Calculated properties

Compound & Space group & Functional & E$_{f}$ [eV atom⁻¹] & expt. \\
\hline
CrLi$_{2}$O$_{3}$ & Immm, #71 & hybrid DFT (HSE06) & -2.03 & - \\
PdPtCu & I4mm & DFT (r2SCAN) & -0.11 & - \\
NdO$_{3}$Sm & Ibca, #73 & DFT (r2SCAN) & -3.67 & - \\
monoclinic Ga2S3 & Cc & DFT (PBE) & -0.67 & formation enthalpy = -122.8 kcal/mol (298 K) \\
Ni$_{2}$O$_{4}$Si & Cmmm, #65 & r²SCAN+U & -1.96 & Ni2O4Si (Pnma): formation enthalpy = -1400 kJ/mol, or -2.07 eV/atom (298 K, thermochemical tables) \\
CaBiO2Br & P21/m & r²SCAN+rVV10 & -2.14 & - \\
Co$_{4}$Li$_{5}$O$_{9}$ & P$\bar{3}$m1, #164 & r²SCAN+U & -1.65 & - \\
Cs2LiRuO4 & Cmc21 & DFT (r2SCAN) & -1.51 & - \\